GaSb2P3 (I-4m2) by GGA-PBEsol → mean atomic volume 25.1 Å^3/atom
MnGeTe2 (Pmmm) by GGA-PBEsol → mean atomic volume 24.1 Å^3/atom
Al3Ag2Co (P3m1) by GGA-PBE → mean atomic volume 15.4 Å^3/atom
8H-SiC, starting from P63mc structure 1 by LDA → calculated smallest valence-to-conduction band gap at the same k-point 2.816 eV [experimental value: SiC (3C, F-43m): smallest direct gap 6.0 eV (298 K)]
SiO2 (Ama2), under biaxial strain of -2% in the (100) plane by GGA-PBEsol → E_strain 2.907 meV per atom, average in-plane stress (tensile positive) -1.160 GPa
Al2GaP3 (Imm2) by GGA-PBE (remark: doubtful) → electron effective mass 0.34 m₀
laitakarite (Bi4Se3) by PBE+D3(BJ) → mean atomic volume 29.8 Å^3/atom [experimental value: volume 30.08 Å³/atom (diffraction)]
LiCs5S6 (Amm2) by r²SCAN → calculated band gap 1.70 eV
spinel Hf3N4 by GGA-PBEsol → mean atomic volume 13.0 Å^3/atom [experimental value: Hf3N4 (I-43d): volume 10.75 Å³/atom (diffraction)]
Be3CS (P3m1) by PBE+D3(BJ) → frequency of the lowest Γ-point optical mode (negative values denote imaginary frequencies) 132.2 cm⁻¹, mean clamped-ion dielectric constant 8.531
WRu (Cmmm), on the lattice of WMo by LDA → mean nearest-neighbour (NN) spacing 2.710 Å, average Ru-site bond length (8 nearest neighbors) 2.711 Å
cubic diamond (C), -2% uniaxial strain parallel to [001] by MACE-MPA-0 (machine-learned potential) (remark: without LO-TO splitting) → highest-frequency Γ mode without LO–TO splitting 1195 cm⁻¹ [experimental value: unstrained C (diamond, Fd-3m): highest zone-centre phonon 1332 cm⁻¹ (single crystal, T2g, Raman)]
IrPt2NiSi4 (Pm), -0.75% biaxial strain in the (100) plane by MACE-MPA-0 (machine-learned potential) → mean atomic volume 14.2 Å^3/atom
BaSrZr2O6 (Pmm2) by LDA (remark: doubtful) → hole effective mass (harmonic mean over directions) 1.208 m₀
SbScSe2Te (R3m) by r²SCAN (remark: doubtful) → electron effective mass 0.54 m₀
NiPt2Pd (Pmmm) by GGA-PBE → D(E) averaged from about 0.2 eV below to about 0.2 eV above EF 1.566 states/eV per atom, average band velocity magnitude at EF 2.714 10⁵ m/s, spin polarization ratio near the Fermi energy -41.06 %, largest local magnetic moment (spin contribution) 0.873 Bohr magnetons
NbFeBa2O6 (P4/mmm), P4/mmm-type order, 67% pairs of dissimilar atoms by HSE → largest local magnetic moment (spin contribution) 4.234 Bohr magnetons
NiFe7 (Im-3m), +3% uniaxial strain parallel to [110] by EAM (force field) → mean atomic volume 11.8 Å^3/atom
PbInNa2 (F-43m) by PBEsol+D3(BJ) → mean atomic volume 24.9 Å^3/atom
AlScLa2O6 (P4/mmm) by AM05 → calculated band gap 2.85 eV
SnCuF6 (R-3), +1% uniaxial strain parallel to [0001] by PET-OMat-S (machine-learned potential) → mean atomic volume 14.0 Å^3/atom [experimental value: unstrained SnCuF6 (R-3): volume 13.12 Å³/atom (diffraction)]
SiGeC14 (Imm2), under biaxial strain of +3% in the (001) plane by GFN1-xTB (tight binding) → E_strain 28.26 meV per atom, average in-plane stress (tensile positive) 20.45 GPa
Al2RuBiO6 (R3), constrained to the BiRuFe2O6 lattice by GGA-PBE → D(E) averaged from about 0.2 eV below to about 0.2 eV above EF 0.474 states/eV per atom, spin polarization ratio near the Fermi energy -99.09 %, largest local magnetic moment (spin contribution) 0.586 Bohr magnetons
Bi2S3, 2D form by HSE06@PBE → conduction band minimum below the vacuum level 5.13 eV
TlKBr2 (P-3m1) by GGA-PBEsol (remark: without LO-TO splitting) → highest-frequency Γ mode without LO–TO splitting 125 cm⁻¹
Ga6AgIr (P-6m2), pressurized to 6 GPa by optB88-vdW → D(E) averaged from about 0.2 eV below to about 0.2 eV above EF 0.387 states/eV per atom
Cu2ZnSnSe4 (I-42m), +1.2% biaxial strain in the (001) plane by GGA-PBE → mean atomic volume 24.2 Å^3/atom [experimental value: unstrained Cu2ZnSnSe4 (I-42m): volume 22.93 Å³/atom (diffraction)]
Mn3ZnO7 (R-3), under biaxial strain of +2% in the (0001) plane by GGA-PBE → largest local magnetic moment (spin contribution) 2.974 Bohr magnetons
HfMgCu2O4 (P-3m1) by GGA-PBE → mean atomic volume 13.3 Å^3/atom
HfPtSi2 (Pmmm) by GGA-PBEsol (remark: without LO-TO splitting) → highest-frequency Γ mode without LO–TO splitting 336 cm⁻¹
Ba2CeWS6 (P4/mmm) by PET-OMat-S (machine-learned potential) → mean atomic volume 26.1 Å^3/atom
CrBaO3 (P-3m1) by PBE+U → largest local magnetic moment (spin contribution) 2.860 Bohr magnetons